Computed values

crystal, symmetry, method, V/N [A^3/atom], experimental value
scheelite-type ScVO₄, I4₁/a, mBEEF, 10.6, "ScVO4 (I41/amd): volume 11.79 Å³/atom (296 K, diffraction)"
BSCl, P2₁/m, vdW-DF3-opt1, 18.2, -
BN, F4̄3m, DFT (PBEsol), 5.9, volume 5.91 Å³/atom (diffraction)
MgZr₃N, Pmmm, r2SCAN meta-GGA, 19.1, -